First-principles data

compound, symmetry, case, functional, remark, volume [A^3/atom], expt.
LaCdPb, #186, -, HSE06, doubtful, 29, -
Ga2Al2NP3, P3m1, +3% uniaxial strain along [0001], GFN1-xTB (tight binding), -, 20, -
CdAs₂ (cadmium diarsenide), #98, +2% (110) biaxial strain, mBEEF, -, 26, -
TiW2Al6, C222, at 9 GPa, PBEsol, -, 15, -
Nb₆Ga₂C, #139, -, PET-OMat-S (machine-learned potential), -, 17, -
La₆Co₂Mn, #162, -, PBEsol, -, 28, -
double perovskite barium magnesium tungstate, #225, -, HSE06, -, 13, volume 13.32 Å³/atom (diffraction)
Y₂ZnPtO₆, #12, -, r2SCAN, -, 12, -
PtAgCuAl, #47, -0.8% (001) biaxial strain, r2SCAN, -, 14, -
CaIrGaSn, #36, under 1.5 GPa, HSE06, -, 20, -
Pd₈Mn, #139, -, PBEsol, -, 14, -
HgZn₂Te₃, #8, Cm ordering, Stillinger-Weber (force field), -, 30, -
Nb3Mo2Cu2, R3m, at 3 GPa, r2SCAN, -, 16, -
Sn₃ZnSe₄, #166, -, PBEsol, -, 24, -
ordered Cd₀.₂₅Hg₀.₇₅Te, #121, -, SCAN+rVV10, -, 34, -
C₆H₁₆I₂N₂Pd, #15, under 3 GPa, r2SCAN+rVV10, -, 9, "C6H16I2N2Pd (C2/c) at ambient pressure: volume 10.84 Å³/atom (100 K, diffraction)"